Computed values

| Formula | Space group | Case | Theory | Remark | Mean atomic volume [Å³ per atom] | measured |
|---|---|---|---|---|---|---|
| Al1 Ga1 O3 | R32, rhombohedral | +1.2% uniaxial deformation along [0001] | PET-OMAD-S+D3(BJ) (machine-learned potential) | - | 9.1 | - |
| Sr2NCl | R-3m | - | PET-OMAD-S (machine-learned potential) | - | 22.3 | volume = 22.81 Å³/atom (diffraction) |
| zinc-blende SiGe | F-43m | - | Tersoff (force field) | - | 21.3 | - |
| CuGaAl | F-43m | - | DFT-PBEsol | - | 15.7 | - |
| KLaZr2O6 | Amm2 | - | SevenNet-l3i5 (machine-learned potential) | - | 14.8 | - |
| Al1 Ga1 In2 O6 | Cm, monoclinic | - | DFT-PBEsol | - | 11.6 | - |
| Bi1 K1 O2 | R-3m, rhombohedral | external pressure of 5 GPa | DFT-PBE | - | 16.9 | Bi1 K1 O2 (C2/c) at ambient pressure: volume = 18.92 Å³/atom (diffraction) |
| L11 PtCu | R-3m | -1% uniaxial strain along [0001] | MEAM (force field) | - | 13.8 | - |
| N5 Nb3 Ti2 | C2/m, monoclinic | +2% uniaxial deformation along [100] | DFT-r2SCAN | - | 10.3 | - |
| Mo1 Se2 Te2 W1 | P-6m2, hexagonal | +2.25% uniaxial deformation along [1-100] | optB88-vdW | - | 24.3 | - |
| 3R-tantalum(IV) sulfide | R3m, rhombohedral | - | vdW-DF-cx | - | 18.7 | TaS2 (Fmm2): volume = 35.06 Å³/atom (diffraction) |
| C2 N2 Nb3 Ti1 | P-6m2, hexagonal | - | DFT-r2SCAN | - | 10.7 | - |
| Nb1 O8 Ta1 V2 | Imm2, orthorhombic | -1.6% uniaxial deformation along [010] | DFT-PBE | - | 11.1 | - |
| Cd1 Mg1 O4 Zn2 | P3m1, trigonal | - | DFT-r2SCAN | - | 12.9 | - |
| hcp yttrium | P63/mmc, hexagonal | +1.5% uniaxial deformation along [11-20] | PET-OMat-S (machine-learned potential) | - | 33.1 | unstrained Y (P63/mmc): volume = 33.79 Å³/atom (diffraction) |
| B1 beryllium telluride | - | - | GFN1-xTB (tight binding) | - | 17.4 | - |
| Al2 Ga1 N3 | P3m1, trigonal | (0001)-plane biaxial strain: +2% | DFT-PBE | - | 11.4 | - |
| antifluorite magnesium stannide | - | - | DFT-PBEsol | - | 25.6 | volume = 25.73 Å³/atom (diffraction) |
| fcc Ir | Fm-3m | - | DFT-PBEsol | - | 14.1 | volume = 14.15 Å³/atom (diffraction) |
| In1 Li2 P1 Te1 | P4/mmm, tetragonal | - | DFT-r2SCAN | - | 21.8 | - |
| Bi1 O6 Sn2 Ti1 | Fm-3m, cubic | - | DFT-PBEsol | - | 13.8 | - |
| Cu1 Fe3 Zn4 | Im-3m, cubic | - | PET-OMat-S (machine-learned potential) | not the ground state | 12.7 | - |
| ZrTi3O8 | P2/m | +3% biaxial strain in the (100) plane | PET-OMAD-S (machine-learned potential) | - | 11.1 | - |
| 24R-silicon carbide | - | external pressure of 4 GPa | Tersoff (force field) | - | 9.9 | SiC (24-layer polytype, R3m) at ambient pressure: volume = 10.37 Å³/atom (diffraction) |
| ordered WGe0.25Si1.75 | Pm, monoclinic | (001)-plane biaxial strain: +1.6% | DFT-PBE | - | 14.3 | - |
| ordered PdGe0.5Si0.5 | Pmc21, orthorhombic | (001)-plane biaxial strain: -1.5% | DFT-PBEsol | - | 15.0 | - |
| β-Si3N4 | P63/m | -1% uniaxial strain along [0001] | SevenNet-l3i5 (machine-learned potential) | - | 10.5 | unstrained Si3N4 (P63/m): volume = 10.39 Å³/atom (150 K, diffraction) |
| C2 Si1 Ti1 | P3m1, trigonal | (0001)-plane biaxial strain: +1.5% | MACE-MPA-0+D3(BJ) (machine-learned potential) | - | 11.5 | - |
| O5 V1 W1 | Pmma, orthorhombic | - | PET-OMat-S (machine-learned potential) | - | 11.7 | - |
| Al3 Cu2 | P-3m1, trigonal | (0001)-plane biaxial strain: +1.6% | DFT-PBEsol | - | 14.9 | - |
| Co5 Cu1 | P-6m2, hexagonal | - | DFT-PBE | - | 11.0 | - |
| cubic BZO | Pm-3m, cubic | - | DFT (LDA) | - | 14.3 | volume = 14.73 Å³/atom (diffraction) |